We ran revTPSS on Hf2GeNbO8 (space group Amm2) (remark: doubtful: it includes the strain energy of another functional's geometry) and found that its energy of formation is -2.70 eV/atom.
When MgCdZnO3 (space group Cm) ([010], [001] shear strain component = +4.5%) is calculated with PBEsol+U, the energy relative to the unstrained cell is 4.565 meV/atom and the shear stress is 2.556 GPa.
We ran DFT-LDA on CoNiZnSn (space group P4mm) (biaxial ε∥ = -1.2%, (001) plane) and found that its density of states within about 0.2 eV of the Fermi level is 0.666 states/eV per atom, its spin polarisation near the Fermi level is -4.85 % and its largest spin moment on one atom is 0.527 μB.
When TaWSi4 (space group C2/m) is calculated with DFT (PBE), the volume is 14.2 Å³/atom.
When Pb2ZrGeO6 (space group Amm2) (Amm2 order with 50% unlike pairs) is calculated with LAK (remark: doubtful: it includes the strain energy of another functional's geometry), the energy of formation is -2.24 eV/atom.
We ran DFT (PBEsol) on Mg3InAlO6 (space group R3m) (at 10 GPa) and found that its mean electron mass is 0.41 m_e.
We ran DFT (PBE) on Pt3Zn3TlSn (space group Amm2) and found that its volume is 17.8 Å³/atom.
When CsMgFeF6 (space group Imma) is calculated with PBE+U, the net moment is 0.00 μB/atom.
Measurements on unstrained ZrGeO4 (I41/a) find a highest zone-centre phonon of 802 cm⁻¹ (powder, Raman spectroscopy). We ran DFT-LDA on ZrGeO4 (space group I-4m2) (biaxial ε∥ = +4.5%, (110) plane) (remark: without LO-TO splitting) and found that its top optical phonon is 722 cm-1.
When TiMoS2Te2 (space group P-6m2) is calculated with rev-vdW-DF2, the density of states within about 0.2 eV of the Fermi level is 0.669 states/eV per atom.
We ran DFT (PBE) on ZrO2 (space group Pca21) (biaxial ε∥ = -2.4%, (100) plane) and found that its longest distance from Zr to its first shell of neighbours is 2.263 Å and its strain normal to the (100) plane is 1.604 %.
Experiment gives CdS (F-43m) a volume of 24.81 Å³/atom (diffraction). We ran DFT-LDA on CdS (space group P63mc) and found that its volume is 23.7 Å³/atom.
When TiVO4 (space group Pc) is calculated with PET-OMat-S (machine-learned potential), the volume is 10.5 Å³/atom.
We ran PET-MAD-S 1.6 (machine-learned potential) on GaAl5N6 (space group Amm2) and found that its lowest optical phonon at the zone centre (negative if imaginary) is 23.33 cm⁻¹.
When Cr5Te8 (space group C2/m) (biaxial ε∥ = +2%, (001) plane) is calculated with MACE-MPA-0 (machine-learned potential) (remark: doubtful: it relaxed to a cell whose proportions differ from the given one's by over 8%), the volume is 26.5 Å³/atom.
When Ba2AlTaO6 (space group P4/mmm) is calculated with HSE06@PBE, the calculated band gap is 2.81 eV.